DFT results

| Compound | Symmetry | Case | Functional | Theoretical smallest direct gap [eV] | experiment |
|---|---|---|---|---|---|
| InGaN2 | P-4m2 | [110], [001] shear strain component = +3.6% | HSE06@PBE | 1.305 | In0.5Ga0.5N (alloy, wurtzite, P63mc): band gap 1.75 eV (film, 295 K, optical absorption) |
| Al7N2P3As2 | Cm | - | PBEsol0 | 2.286 | - |